According to HSE06 hybrid DFT, CuAsN2 (I-42d) has a volume of 11.1 Å³ per atom. At the PET-OMat-S (machine-learned potential) level, NiTlS (C2/m) shows a volume of 22.0 Å³ per atom. According to SevenNet-0 (machine-learned potential), monoclinic LaYFe₂CSi₂ (Cm) (+1.2% uniaxial strain along [010]) has a volume of 16.6 Å³ per atom. At the r2SCAN meta-GGA level, HfZrV6Ge4 (Amm2) shows a volume of 15.4 Å³ per atom. At the GGA-PBEsol level, monoclinic TiCo₂NiSi₄ (Pm) shows a volume of 12.3 Å³ per atom. According to GGA-PBEsol, rhombohedral UCo₃ (R-3m) has a volume of 12.7 Å³ per atom. According to r2SCAN+D3(BJ), triclinic C₅H₅N₃S (P-1) has a volume of 10.4 Å³ per atom. At the GGA-PBEsol level, rhombohedral HfZr₂Ti₂O₁₀ (R3m) (at 5 GPa) shows a volume of 9.9 Å³ per atom. According to GGA-PBEsol, cubic SiTe₂ (Pa-3) (-0.8% uniaxial strain along [111]) has a volume of 25.1 Å³ per atom. According to GGA-PBEsol, trigonal PbCd₂SeTe₂ (P3m1) (at 0.5 GPa) has a volume of 34.9 Å³ per atom. At the GGA-PBEsol level, orthorhombic ZrTaMo₄ (Cmmm) shows a volume of 16.5 Å³ per atom. At the PET-OMAD-S (machine-learned potential) level, monoclinic AuAl (P2₁/m) (+1% uniaxial strain along [001]) (remark: doubtful: it relaxed to a cell whose proportions differ from the given one's by over 8%) shows a volume of 17.0 Å³ per atom. At the r2SCAN meta-GGA level, Cu2CdSnSe4 (Fmm2) shows a volume of 24.6 Å³ per atom. Experimentally, Cu2CdSnSe4 (I-42m) has a volume of 24.26 Å³/atom (diffraction). According to DFT-LDA, tetragonal RuAu₃Al₄ (P4/mmm) has a volume of 14.7 Å³ per atom. According to r2SCAN meta-GGA, beta-Ga₂Se₃ (Cc) (-0.5% uniaxial strain along [010]) has a volume of 25.1 Å³ per atom. Experiment gives unstrained Ga2Se3 (Cc) a volume of 24.56 Å³/atom (diffraction). According to r2SCAN+D3(BJ), C6H16O14 (P-1) (at 2 GPa) has a volume of 6.8 Å³ per atom. Measurements on C6H16O14 (P-1) at ambient pressure find a volume of 7.50 Å³/atom (295 K, diffraction). According to GGA-PBEsol, tetragonal AgCuHgGeTe₄ (I-4) has a volume of 29.6 Å³ per atom. According to SG4, Pt5Sn2 (P4/mmm) (+1% uniaxial strain along [110]) has a volume of 17.3 Å³ per atom. At the BEEF-vdW level, cubic Zr₃InN (Pm-3m) (-3% uniaxial strain along [001]) shows a volume of 18.5 Å³ per atom. At the r2SCAN meta-GGA level, rhombohedral Ca₂BO₃F (R-3c) shows a volume of 22.1 Å³ per atom. At the GGA-PBEsol level, tetragonal CdHfF₆ (P4/mmm) (-2.25% biaxial strain in the (001) plane) shows a volume of 18.9 Å³ per atom. According to GGA-PBEsol, Zn6S5Te (R3) has a volume of 20.5 Å³ per atom. At the MEAM (force field) level, B1 AlN (+0.75% uniaxial strain along [001]) shows a volume of 8.6 Å³ per atom. In experiments on unstrained AlN (P63mc), the volume is 10.43 Å³/atom (diffraction). According to GGA-PBEsol, wurtzite CdSe (P6₃mc) has a volume of 28.1 Å³ per atom. When it is measured, the volume is 28.05 Å³/atom (diffraction). According to MACE-MPA-0 (machine-learned potential), rhombohedral LuBiC₃N₆ (R3) has a volume of 16.1 Å³ per atom. According to PET-OMat-S (machine-learned potential), tetragonal CoAg₆Al (P4/mmm) has a volume of 16.7 Å³ per atom. At the HSE06 hybrid DFT level, rhombohedral SrHfS₃ (R-3) shows a volume of 25.3 Å³ per atom. According to optB88-vdW, monoclinic NbSn₂Te₃SSe₂ (Cm) has a volume of 29.3 Å³ per atom. At the r2SCAN meta-GGA level, hexagonal LaCuGe (P-6m2) (+1.5% biaxial strain in the (0001) plane) shows a volume of 22.5 Å³ per atom. According to rev-vdW-DF2, ScPS4 (P-1) has a volume of 21.6 Å³ per atom. According to r2SCAN meta-GGA, cubic RuZn₇ (Fm-3m) has a volume of 13.8 Å³ per atom. At the PET-MAD-S 1.6 (machine-learned potential) level, cubic GeNbF₆ (Fm-3m) shows a volume of 18.9 Å³ per atom.